DFT results

DFT-PBEsol predicts that CaPd2P2 in I4/mmm has a stiffness matrix element C33 of 218.7 GPa, a stiffness matrix element C44 of 61.19 GPa, a ν (Hill average) of 0.319, a polycrystalline longitudinal elastic wave velocity v_l of 5.551 km/s, a polycrystalline transverse sound velocity of 2.861 km/s and an elastic-constant Debye temperature T_D of 376.3 K. As measured, it has a Debye temperature of 278 K (single crystal, calorimetric, relaxation calorimetry).
PET-OMAD-S (machine-learned potential) predicts that AlB2-type HfB2 in P6/mmm has a stiffness matrix element C44 of 221.1 GPa, a ν (Hill average) of 0.148, a polycrystalline longitudinal elastic wave velocity v_l of 6.657 km/s, a polycrystalline transverse sound velocity of 4.279 km/s and an elastic-constant Debye temperature T_D of 654.6 K. Measurements on HfB2 (P6/mmm) find a Poisson's ratio of 0.12 (polycrystal) and a Debye temperature of 499 K (calorimetric, low-temperature heat capacity).
DFT-r2SCAN predicts that fcc La has a Drude ħω_p (rms average over x, y and z) of 5.300 eV and a bulk resistivity × MFP, directional mean of 8.289 10⁻¹⁶ Ω m².
PET-OMat-S (machine-learned potential) gives PtCuAl in P3m1 a stiffness matrix element C44 of 53.76 GPa, a ν (Hill average) of 0.348, a polycrystalline longitudinal elastic wave velocity v_l of 4.347 km/s, a polycrystalline transverse sound velocity of 2.097 km/s and an elastic-constant Debye temperature T_D of 288.9 K.
DFT-PBEsol predicts that ZrTaSi2 in P4/mmm has a wavenumber of the lowest-lying optical phonon at the Brillouin zone centre (negative if imaginary) of 84.75 1/cm, a phonon resistivity ρ_ph perpendicular to c at T = 300 K of 46.50 μΩ-cm, a c-axis resistivity due to electron-phonon scattering at 300 K of 42.27 μΩ-cm, an e-ph coupling constant of 0.720 and an electronic mean free path ℓ at 300 K of 3.209 nm.
PET-OMat-S (machine-learned potential) predicts that gray tin (Sn) ((110) plane strained biaxially by +1.6%, remaining dimensions unchanged) has a strain energy of 4.188 meV per atom and a mean in-plane normal stress in the tension-positive convention of 1.112 GPa.
DFT-PBEsol predicts that GaBAs2 in P-4m2 (-2.4% uniaxial strain along [110]) has an average lateral strain of 0.774 %.
DFT-PBE predicts that L12 MgAg3 ((001) in-plane biaxial strain of -1.6%) has a calculated bandgap of 0.00 eV.
DFT-PBEsol gives ScAg2Ga in Fm-3m a D_calc of 8.012 g/cm^3, an average nearest-neighbor distance of 2.812 Å, an a of 6.494 Å and an average distance from the Ga site to its 8 nearest neighbors of 2.812 Å.
HSE06@PBE predicts that antifluorite Li2S in Fm-3m (-1.5% biaxial strain in the (110) plane) has a calculated min. direct gap of 5.506 eV.
DFT-PBEsol predicts that tetragonal CaC2 (uniaxial [110] strain of +1%) has a wavenumber of the lowest-lying optical phonon at the Brillouin zone centre (negative if imaginary) of 216.5 1/cm.
DFT-PBEsol predicts that alpha-Ti in P63/mmc (-2.4% biaxial strain in the (0001) plane, other dimensions held) has a calculated bandgap of 0.00 eV. When unstrained Ti (P63/mmc) is measured, the band gap is 0 eV (a metal, no gap).
DFT (LDA) gives D022 TiAl3 (at a pressure of 6 GPa) an electronic density of states near the Fermi level (within about 0.2 eV) of 0.418 states/eV per atom and a ⟨v_F⟩ of 4.680 10⁵ m/s.
GLLB-SC predicts that rutile SnO2 in P42/mnm has a calculated bandgap of 3.06 eV. Experiment gives SnO2 (P42/mnm) a band gap of 3.5 eV (n-type electrode).
DFT-PBE gives Pb in Fm-3m a stiffness matrix element C44 of 17.17 GPa, a ν (Hill average) of 0.369, a polycrystalline longitudinal elastic wave velocity v_l of 2.273 km/s, a polycrystalline transverse sound velocity of 1.035 km/s and an elastic-constant Debye temperature T_D of 109.6 K. In experiments on it, the C44 is 14.4 GPa (single crystal, 293 K, ultrasonic), the Poisson's ratio is 0.44 (fcc, 298 K), the longitudinal speed of sound is 1960 m/s (bulk material), the transverse speed of sound is 700 m/s (293 K) and the Debye temperature is 88 K (fcc, 298 K).
DFT-PBEsol predicts that PbSnSe2 in R-3m has a D_calc of 7.343 g/cm^3, an average nearest-neighbor distance of 2.997 Å, an a of 4.259 Å, a cell length c of 20.89 Å and an average distance from the Sn site to its 6 nearest neighbors of 2.980 Å.
DFT-PBEsol predicts that AgRh3 in Pm-3m (remark: doubtful) has an electronic density of states near the Fermi level (within about 0.4 eV) of 1.593 states/eV per atom, a degree of spin polarisation around E_F of -6.07 % and a maximum site-projected spin moment of 0.131 Bohr magnetons.
DFT-PBEsol predicts that B2 MgLa in Pm-3m (uniaxial strain ∥ [001]: +2%, transverse dimensions constant) has a phonon resistivity ρ_ph perpendicular to c at T = 300 K of 44.11 μΩ-cm, a c-axis resistivity due to electron-phonon scattering at 300 K of 43.37 μΩ-cm, an e-ph coupling constant of 0.519 and an electronic mean free path ℓ at 300 K of 3.636 nm.
EAM (force field) gives Pt ((001) in-plane biaxial strain of +1.2%) a strain energy of 2.990 meV per atom and a mean in-plane normal stress in the tension-positive convention of 2.591 GPa.
DFT-r2SCAN gives shandite-type Ni3Sn2S2 in R-3m (-0.75% biaxial strain in the (0001) plane) a calculated bandgap of 0.00 eV. Experiment gives unstrained Ni3Sn2S2 (R-3m) a band gap of 0 eV (metallic, no gap).
DFT-PBEsol gives WMo2 in I4/mmm a ρ(300 K) of 5.7 μΩ-cm.
PBE0@PBE gives AlBP2 in P-4m2 ((110) in-plane biaxial strain of -2.25%) a calculated min. direct gap of 1.822 eV.
PET-OMAD-S (machine-learned potential) gives xenotime YPO4 in I41/amd a B_0 of 143 GPa. When YPO4 (I41/amd) is measured, the bulk modulus is 149 GPa (zircon, 300 K, synchrotron powder XRD).
DFT-PBEsol predicts that B2 ScMg has an electronic density of states near the Fermi level (within about 0.2 eV) of 1.219 states/eV per atom, a ⟨v_F⟩ of 3.091 10⁵ m/s, a Drude ħω_p (rms average over x, y and z) of 4.293 eV and a bulk resistivity × MFP, directional mean of 9.921 10⁻¹⁶ Ω m².